## TaCo2B2 [I4/mmm]
DFT-HSE06 results
volume: 9 Å³/atom

## BaGa3In [I4mm]
DFT (LDA) results
volume: 23 Å³/atom

## ZrNiSi2 [P4/nmm]
r2SCAN-L results
volume: 15 Å³/atom

## α-cristobalite silicon(IV) oxide, +1% [001] uniaxial strain
DFT-PBEsol results
volume: 15 Å³/atom
experiment: unstrained SiO2 (P41212): volume = 14.27 Å³/atom (diffraction)